DFT results

formula & space group & system & theory & remark & result & measured \\
\hline
V2Mo2S3Se5 & Pm & Bi(V) defect (site 2 of 2), 1 out of 4 & HISS & doubtful & net magnetic moment of the simulation cell (spin only) 4 Bohr magnetons & - \\
NbRb2Cl6 & Fm-3m & Ta(Nb) defect, 1 out of 4 & r²SCAN & - & substitution energy -0.06 eV & - \\
YPdAs2 & C2/m & Au substituting for Pd, 1 in 8 & HSE03 & doubtful: the cells may differ in a second way, such as a distortion that only some of them made, so their differences needn't come from the stated change & electronic DOS in a window of about ±0.4 eV centered on the Fermi energy 0.462 states/eV per atom & - \\
Cu3Cr4LaO12 & Im-3 & - & r²SCAN+rVV10 & doubtful & electronic DOS in a window of about ±0.4 eV centered on the Fermi energy 0.330 states/eV per atom; spin polarisation near the Fermi level 65.34 %; maximum spin magnetic moment on a single atom 2.017 Bohr magnetons & ordered moment 1.6 μB (for Cr, 5 K, neutron powder diffraction) \\
Ta3Mg5N8 & R-3m & neutral V(Mg) defect (site 1 of 3), 32-atom host supercell, chemical potentials taken from the elemental phases & PBEsol & - & formation energy E_f 3.81 eV & - \\
TiVCoAl & F-43m & - & LDA & doubtful: it includes the strain energy of another functional's geometry & formation energy from the elements -0.27 eV atom⁻¹ & - \\
ScAlTa2O8 & Cmmm & (100) surface, 9.7 Å film & r²SCAN+rVV10 & - & electron affinity χ 5.93 eV & - \\
(100) InAu2Lu2 surface & P4/mbm & 3.9 Å thick layer & r²SCAN & - & calculated band gap Eg 0.00 eV & - \\
B2PAs & I-42d & - & PET-OMat-S (machine-learned potential) & - & formation energy from the elements -0.21 eV atom⁻¹ & - \\
(100) Mo2W2V7 surface & C2/m & 10.8 Å thick layer & HSE06 & - & calculated band gap Eg 0.00 eV & - \\
Be2Cd2SnPb3As8 & C2 & - & r²SCAN & - & atomic volume 26.2 Å3/atom & - \\
Mg2SiO4 (dimagnesium silicate) & Fd-3m & C(O) defect, 1 out of 32 & HSE06 & - & cell length a 8.093 Å; mean separation between the doped site and its nearest neighbour (NN) 1.815 Å; ΔV/V (per-atom volumes) 1.220 % & - \\
Sr2Cs2AsSb & P4mm & neutral V(Cs) defect (14-fold site), calculated in a cell of 24 atoms & HISS & - & net magnetic moment of the simulation cell (spin only) 1 Bohr magnetons; maximum spin magnetic moment on a single atom 0.174 Bohr magnetons & - \\
ZnCaGe & P63/mmc & Cu(Zn) defect, 1 out of 8 & r²SCAN & - & cell length a 4.233 Å; unit-cell edge length c 8.342 Å; average bond length at the dopant site (3 nearest neighbors) 2.403 Å; ΔV/V (per-atom volumes) -0.205 % & - \\
Pd2Ti & I4/mmm & Cd(Ti) defect, 1 out of 9 & r²SCAN+D3(BJ)-ATM & - & substitution energy 1.24 eV & - \\
(100) AlBaSiF surface & P4/nmm & 4.2 Å thick layer & HSE06 & - & electron affinity χ 2.90 eV & - \\
Pd4Nb5As4 & - & (110)-oriented slab, approximately 7 Å thick, with Au on the outermost Pd sites & PBEsol & - & avg. NN distance rNN 2.557 Å; thickness excluding van der Waals radii 7.617 Å; substituent–host nearest-neighbor distance in the film 2.667 Å & - \\
B4CO4 & I-4 & - & PBEsol & - & formation energy from the elements -1.79 eV atom⁻¹ & - \\
Li & - & (0001) film, about 15 Å thick & TASK & - & electronic DOS in a window of about ±0.2 eV centered on the Fermi energy 0.441 states/eV per atom & - \\
Al3GaHf2 & R-3m & neutral Al(Hf) defect, 24-atom host supercell, chemical potentials taken from the elemental phases & PET-OMat-S (machine-learned potential) & - & formation energy E_f 1.77 eV & - \\
Sc2AsPO8 & Amm2 & - & PBEsol & - & low-frequency dielectric constant 12.7 & - \\
cation-ordered rock-salt trilithium niobate & - & Zn(Nb) defect, 1 out of 4 & SevenNet-0+D3(BJ) (machine-learned potential) & - & substitution energy 9.94 eV & - \\
SrMgIrGe2 & I-4m2 & - & MS1 & - & electronic DOS in a window of about ±0.4 eV centered on the Fermi energy 0.545 states/eV per atom & - \\
MnPtSe4 & C2/m & sheet, 2 layers & r²SCAN+rVV10 & not the ground state & avg. NN distance rNN 2.492 Å; thickness excluding van der Waals radii 8.465 Å; mean spacing of neighbouring layers 5.705 Å & - \\
(110) ZnRh2Ge surface & Fm-3m & 10.6 Å thick layer & OFR2 & - & electronic DOS in a window of about ±0.2 eV centered on the Fermi energy 0.389 states/eV per atom & - \\
PdSeICl & P-1 & - & rev-vdW-DF2 & - & atomic volume 25.9 Å3/atom & - \\
SrBe2P2 & I4/mmm & - & PET-MAD-S 1.6+D3(BJ) (machine-learned potential) & without LO-TO splitting & highest-frequency Γ mode without LO–TO splitting 590 1/cm & - \\
NaK4At5 & R-3m & Te(At) defect (site 2 of 3), 1 out of 15 & HSE06 & - & calculated largest Eg near the Fermi energy 1.947 eV; calculated E_gap (HOMO-LUMO) 1.232 eV; net magnetic moment of the simulation cell (spin only) 1 Bohr magnetons; maximum spin magnetic moment on a single atom 0.759 Bohr magnetons & - \\
VHf4N4 & I4/m & - & r²SCAN+SOC & doubtful: it includes the strain energy of another functional's geometry & formation energy from the elements -1.60 eV atom⁻¹ & - \\
AlGa2As3 & Cc & - & r²SCAN & - & cell length a 11.99 Å; unit cell dimension b 6.925 Å; unit-cell edge length c 7.708 Å & - \\
Co3Te4 & R-3m & neutral V(Te) defect (site 2 of 2), calculated in a cell of 28 atoms & PBEsol+DMFT & - & long-time d-shell moment in the paramagnet (maximum over sites) 0.969 Bohr magnetons; maximum instantaneous local moment of a d shell 1.619 Bohr magnetons & - \\
(10-10) Pt3Fe surface & P63/mmc & 9.5 Å thick layer & PBEsol & - & γ_surf 2.02 J/m^2 & - \\